DFT results

- Ca6InGaO2 (space group Fm-3m): MACE-MPA-0 (machine-learned potential) volume 23 Å³/atom
- Cd2Sn2As2BiSb (space group C2), +2.4% uniaxial strain along [100]: r²SCAN+SOC volume 33 Å³/atom
- NaZnAsO4 (space group I-4), +1% [100] uniaxial strain: LDA volume 13 Å³/atom
- Au2ZnSiS4 (space group Pmn2_1), -2.4% (001) biaxial strain: PET-OMAD-S+D3(BJ) (machine-learned potential) volume 19 Å³/atom
- PbCd5Se6 (space group C2/m): r²SCAN volume 24 Å³/atom
- KIrS2 (space group R3m): LDA volume 19 Å³/atom
- K2BeGeCl6 (space group R3): GGA-PBEsol volume 30 Å³/atom
- Ta3Co2Cu (space group P-3m1): PET-OMat-S (machine-learned potential) volume 15 Å³/atom
- Be2Zn3SSe4 (space group R3m), external pressure of 2 GPa: GGA-PBEsol volume 19 Å³/atom
- BaZnTe2O7 (space group Ama2), external pressure of 2.5 GPa: r²SCAN volume 14 Å³/atom [measured: BaZnTe2O7 (Ama2) at ambient pressure: volume 14.12 Å³/atom (296 K, diffraction)]
- Sn4TiS4Se6 (space group P3m1): r²SCAN+D3(BJ) volume 24 Å³/atom
- TaVCu6Zn4 (space group I4/mmm), external pressure of 5 GPa: MACE-MPA-0 (machine-learned potential) volume 13 Å³/atom